Simulation summary

SnCdS2 (space group P3m1, no. 156) was studied in mTASK, where its calculated bandgap equals 2.1 eV.
ordered Cd0.25Hg0.25Zn0.5Te (space group Cm, no. 8) was studied in r2SCAN, where its mean atomic volume equals 32 Å^3/atom.
Within HSE06, ordered Mg2Sn0.5Ge0.5O4 (space group P3m1, no. 156) is found to have a calculated Eg^dir of 4.469 eV.
Within PBEsol, Be4IrTl (space group F-43m, no. 216) is found to have a formation enthalpy of 0.0 eV atom⁻¹.
Within HSE06, BaAuZn3 (space group I4mm, no. 107) (remark: doubtful: it relaxed to a cell whose proportions differ from the given one's by over 8%; without LO-TO splitting) is found to have a top zone-centre optical mode of 145 1/cm.
Within PET-OMat-S+D3(BJ) (machine-learned potential), VBiO5 (space group C2/c, no. 15) (+1.5% biaxial (001) strain at constant perpendicular cell length) is found to have a strain energy of 2.240 meV per atom and an average in-plane stress (σxx + σyy)/2 (tensile > 0) of 1.434 GPa.
AgTlTe (space group P4/nmm) was studied in MACE-MPA-0 (machine-learned potential), where its lowest optical phonon frequency at Γ (imaginary shown as negative) equals 20.89 1/cm.
Within LDA, AgAlS2 (space group P-4m2) is found to have a mean atomic volume of 20 Å^3/atom. Experiment gives AgAlS2 (P3m1) a volume of 18.14 Å³/atom (diffraction).
Within HSE06, D03 Ta3W is found to have a mean density of states in a window of roughly ±0.2 eV centred on EF of 0.863 states/eV per atom and a Fermi-surface average of vF of 7.213 10⁵ m/s.
NbWGeC3 (space group P3m1, no. 156) was studied in PET-MAD-S 1.6 (machine-learned potential), where its bulk elastic modulus equals 191 GPa.
Mg5Co (space group P4/mmm, no. 123) was studied in EAM (force field) (remark: doubtful: it relaxed to a cell whose proportions differ from the given one's by over 8%; without LO-TO splitting), where its top zone-centre optical mode equals 274 1/cm.
Within PET-OMAD-S (machine-learned potential), ordered VGe0.5Sn0.5 (space group Pmm2, no. 25) is found to have a lowest optical phonon frequency at Γ (imaginary shown as negative) of -128.0 1/cm.